First-principles data

When ScGaAl2N4 (P3m1) (+1.5% biaxial strain parallel to (0001)) is calculated with PBE0, the calculated smallest direct gap is 5.067 eV.
When Mg4GeSiO8 (P3m1) is calculated with HSE06, the calculated smallest direct gap is 5.824 eV.
When GeBi3SbTe7 (P3m1) is calculated with LDA, the calculated smallest direct gap is 0.410 eV.
We ran HSE03 on Sn3Si (P3m1) (-1% biaxial strain in the (0001) plane) (remark: doubtful: the step to a band edge, which was taken from another method's bands, may not hold here) and found that its calculated smallest direct gap is 0.297 eV.
As measured, SrHfO3 (Pnma) has a band gap of 6.1 eV (film, spectroscopic ellipsometry). When SrHfO3 (Cmcm) is calculated with GLLB-SC, the calculated smallest direct gap is 7.038 eV.
In experiments on SiO2 (P42/mnm), the optical gap is 8.75 eV (single crystal, 290 K, optical absorption threshold). When α-PbO2-type SiO2 is calculated with HSE06@PBE, the calculated smallest direct gap is 7.313 eV.
When KBiHf2O6 (Pmm2) (at 7.5 GPa) is calculated with HSE06@PBE, the calculated smallest direct gap is 5.275 eV.
We ran r²SCAN on SrCaAsI (Pmm2) (+0.5% biaxial strain in the (001) plane) and found that its calculated smallest direct gap is 1.439 eV.
We ran LDA on GeSb2S4 (R3m) (uniaxially strained by +1% along [0001], zero transverse strain) (remark: doubtful: the k-points may have missed a band edge, or a crossing of bands) and found that its calculated smallest direct gap is 0.376 eV.
We ran PBE0@PBE on K2Zn3P2I2 (Ima2) and found that its calculated smallest direct gap is 3.966 eV.
We ran GW (G₀W₀@PBE) on GeSi3 (P3m1) (under biaxial strain of +3% in the (0001) plane, other dimensions fixed) and found that its calculated smallest direct gap is 0.699 eV.
In experiments on unstrained InGaO3 (β-Ga2O3 type, C2/m), the band gap is 3.3 eV (approximate). When InGaO3 (R3c) (+3% uniaxial strain along [0001]) is calculated with HSE06@PBE, the calculated smallest direct gap is 3.214 eV.
In experiments on unstrained GeO2 (rutile, P42/mnm), the band gap is 4.68 eV (10 K, optical absorption). We ran GGA-PBE on cristobalite-type GeO2 (P4_12_12) (under biaxial strain of +2% in the (001) plane, other dimensions fixed) and found that its calculated smallest direct gap is 3.068 eV.
We ran GGA-PBE on Mg3ZnO4 (Pm-3m) and found that its calculated smallest direct gap is 3.479 eV.
When SnGe2O6 (C222) is calculated with HSE06, the calculated smallest direct gap is 4.392 eV.
When Ga3AlN4 (alloy, P63mc) is measured, the band gap is 3.95 eV (film, 106 nm, 300 K, spectroscopic ellipsometry). We ran HSE06@PBE on Ga3AlN4 (Pm) (+2% biaxial strain parallel to (001)) and found that its calculated smallest direct gap is 3.366 eV.
When PbSrZr2O6 (Cmmm) is calculated with WC, the calculated smallest direct gap is 3.085 eV.
We ran GFN1-xTB (tight binding) on W2Mo2S7Se (P3m1) (+1% biaxial strain in the (0001) plane) (remark: doubtful: it relaxed to a cell whose proportions differ from the given one's by over 8%) and found that its calculated smallest direct gap is 0.575 eV.
When Sn2TiSiO8 (I-4m2) is calculated with GW (G₀W₀@PBE), the calculated smallest direct gap is 3.932 eV.
When Mg2Si (Fm-3m) is measured, the smallest direct gap is 2.17 eV. When Mg2Si (Fm-3m) is calculated with HSE06, the calculated smallest direct gap is 2.577 eV.
Measurements on Mo0.25W0.75S2 (alloy, P63/mmc) find an optical gap of 1.9 eV (1 layer, reflectance contrast at room temperature). When W3MoS8 (Pmm2) is calculated with LDA, the calculated smallest direct gap is 1.377 eV.
When LaYLu2O6 (P4/mmm) is calculated with HSEsol, the calculated smallest direct gap is 2.871 eV.
We ran GLLB-SC on SnGeSi14 (P-42m) (under uniaxial strain of +4.5% in the [001] direction) and found that its calculated smallest direct gap is 0.406 eV.
We ran PBE0@PBE on Sn3Ge2SiN8 (Pm) (-1% biaxial strain parallel to (001)) and found that its calculated smallest direct gap is 3.102 eV.
As measured, Ge0.75Sn0.25S (Pnma) has a smallest direct gap of 1.43 eV (nanostructure, diffuse reflectance). When SnGe3S4 (Pm) is calculated with GGA-PBE, the calculated smallest direct gap is 1.193 eV.
When Cd2SeTe (P3m1) is calculated with AM05 (remark: doubtful: the gap is so narrow that the bands may be crossed or inverted), the calculated smallest direct gap is 0.135 eV.
When SnGe2Si3N8 (Pm) (-1.2% biaxial strain parallel to (010)) is calculated with HSE06@PBE, the calculated smallest direct gap is 3.878 eV.
In experiments on unstrained SiC (cubic, F-43m), the smallest direct gap is 6.0 eV (300 K). We ran GLLB-SC on 14H-SiC (P3m1) (-1.2% biaxial strain parallel to (0001)) and found that its calculated smallest direct gap is 4.133 eV.
When Cs2Cu2TiSe4 (P4_2/mcm) (at a pressure of 0.5 GPa) is calculated with r²SCANh, the calculated smallest direct gap is 2.478 eV.
When KMgH3 (Pm-3m) (+0.75% biaxial strain in the (001) plane) is calculated with HSEsol, the calculated smallest direct gap is 5.765 eV.
When Sr2InVS6 (Pmm2) (at a pressure of 4 GPa) is calculated with PBEsol0, the calculated smallest direct gap is 1.829 eV.
When InBN2 (R3m) is calculated with optB88-vdW, the calculated smallest direct gap is 1.046 eV.